Computed values

trigonal SnSi2C3 (space group P3m1, #156), -1% (0001) biaxial strain by revTPSS (remark: doubtful: the gap is so narrow that the bands may be crossed or inverted) => computed smallest valence-to-conduction band gap at the same k-point 1.752 eV
orthorhombic SnBr2 (tin dibromide) (space group Pnma, #62), (001) biaxial strain, ε∥ = -3.6%, ε⊥ = 0 by rev-vdW-DF2 (remark: doubtful) => effective mass of electrons 0.54 m_0
CaF2-type platinum dialuminide, -1% (001) biaxial strain by PBEsol => mean atomic volume 17.1 Å^3/atom; vs expt.: unstrained PtAl2 (Fm-3m): volume = 17.20 Å³/atom (diffraction)
rhombohedral Al2PAs (space group R3m, #160) by PET-OMat-S (machine-learned potential) => bulk modulus 74 GPa